Simulation summary

Q: What does r2SCAN+rVV10 give for Fe2AuAs [P4/mmm]?
A: The V/N is 14.6 A^3/atom.

Task: estimate the r2SCAN+rVV10 result for HfRuTaO7 [P21/c].
Answer: V/N 11.7 A^3/atom

Task: estimate the r2SCAN+rVV10 result for BiVSiO6 [P21/c].
Answer: V/N 14.6 A^3/atom

Q: What does r²SCAN give for SrAg5Bi3 [P1]?
A: The V/N is 26.0 A^3/atom.

Task: estimate the r²SCAN result for ZrNbAl [Cmmm].
Answer: V/N 18.6 A^3/atom

Task: estimate the r²SCAN result for ThRu3B2 [P6/mmm].
Answer: V/N 13.5 A^3/atom
As measured, it has a volume of 13.54 Å³/atom (diffraction).

Q: What does r2SCAN+U give for MnFe2IrO6 [P-1]?
A: The V/N is 10.7 A^3/atom.

Q: What does r2SCAN+rVV10 give for Zn3Sb2As4 [P43212]?
A: The V/N is 25.5 A^3/atom.